DFT results

| formula | symmetry | case | expt. | functional | remark | result |
|---|---|---|---|---|---|---|
| ZnMgSi2P4 | I-4 | - | - | r²SCAN | - | hole effective mass (harmonic mean over directions) 0.331 m_0 |
| Zn4Cd2S3Se3 | P3m1 | biaxially strained by +0.5% in the (10-10) plane | - | GGA-PBEsol | - | average volume per atom 22.6 A^3/atom |
| SnF3 | Fm-3m | - | - | SCAN+rVV10 | - | calculated direct band gap 3.812 eV |
| Rh2W3Ta | Cmmm | - | - | GGA-PBEsol | without LO-TO splitting | top zone-centre optical mode 234 cm⁻¹ |
| AlGaIn3Sb5 | R3m | - | - | r²SCAN+D4 | - | D(E) averaged from about 0.2 eV below to about 0.2 eV above E_F 0.023 states/eV per atom |
| Ga3Os | P42/mnm | biaxially strained by -1.2% in the (001) plane | - | GGA-PBEsol | - | average volume per atom 17.5 A^3/atom |
| NiCoIr2 | C2/m | uniaxial strain ∥ [100]: -0.75% | - | r²SCAN | - | D(E) averaged from about 0.2 eV below to about 0.2 eV above E_F 1.010 states/eV per atom; avg. Fermi velocity v_F 3.934 10⁵ m/s; DOS spin polarization near E_F -19.65 %; highest spin moment of any atom 2.088 μB; ΔE vs. the undeformed cell 1.001 meV atom⁻¹; uniaxial stress (+ tensile, − compressive) -3.142 GPa |
| TiAg2Sb | P4/mmm | - | - | DFT-LDA | - | formation enthalpy -0.14 eV atom⁻¹ |
| CrHf4 | I4/m | with the lattice vectors of Ta4Cr | - | HSEsol | - | D(E) averaged from about 0.2 eV below to about 0.2 eV above E_F 0.750 states/eV per atom |
| CaKI2Br | P1 | biaxially strained by +2% in the (001) plane | - | GW (G0W0 from r²SCAN) | - | calculated direct band gap 6.350 eV |
| Cu3CaGe | P4mm | - | - | PET-OMat-S (machine-learned potential) | without LO-TO splitting | top zone-centre optical mode 254 cm⁻¹ |
| HgP2 | P63/mmc | - | - | MACE-MPA-0 (machine-learned potential) | doubtful: it relaxed to a cell whose proportions differ from the given one's by over 8% | average volume per atom 25.1 A^3/atom |
| Cd3Mg3Se2Te4 | P3m1 | - | - | DFT-LDA | - | hole effective mass (harmonic mean over directions) 0.267 m_0 |
| Ni2HfSi2 | I4/mmm | - | - | SG4 | without LO-TO splitting | top zone-centre optical mode 523 cm⁻¹ |
| SnY2C | R-3m | - | - | GGA-PBEsol | - | C13 41.71 GPa; C33 162.2 GPa; C44 46.98 GPa; Hill-averaged Poisson ratio 0.244; longitudinal wave speed c_L in a polycrystal 5.070 km/s; speed of sound (shear waves, polycrystal) 2.950 km/s |
| RbZn4P3 | R-3m | - | - | r²SCAN | - | formation enthalpy -0.39 eV atom⁻¹ |
| BaN6 | P21/m | - | formation enthalpy -5.3 kcal/mol | PET-OMat-S (machine-learned potential) | - | formation enthalpy -0.29 eV atom⁻¹ |
| NbAgO3 | P4mm | - | NbAgO3 (Pbcm): volume 12.15 Å³/atom (292 K, diffraction) | AM05 | - | average volume per atom 12.5 A^3/atom |
| MgSiO3 | R3c | at 3 gigapascals | MgSiO3 (Pbca) at ambient pressure: volume 10.39 Å³/atom (diffraction) | PET-OMat-S (machine-learned potential) | - | average volume per atom 8.5 A^3/atom |
| CdGeP2 chalcopyrite | - | uniaxial strain ∥ [001]: -1% | - | PET-OMat-S (machine-learned potential) | - | ΔE vs. the undeformed cell 0.381 meV atom⁻¹; uniaxial stress (+ tensile, − compressive) -0.535 GPa |
| Sr2Sb2O2S3 | C2/m | - | - | TASK | - | CBM effective mass 0.43 m_0 |
| Ga3In2As4Sb | Cm | - | - | HISS | - | CBM effective mass 0.06 m_0 |
| Ge6STe5 | C2/m | - | - | GGA-PBEsol | doubtful: the gap is so narrow that the bands may be inverted | hole effective mass (harmonic mean over directions) 0.022 m_0 |
| ZnAu3 | P4/mmm | - | ZnAu3 (Cmce): volume 16.26 Å³/atom (diffraction) | r²SCAN | - | average volume per atom 16.6 A^3/atom |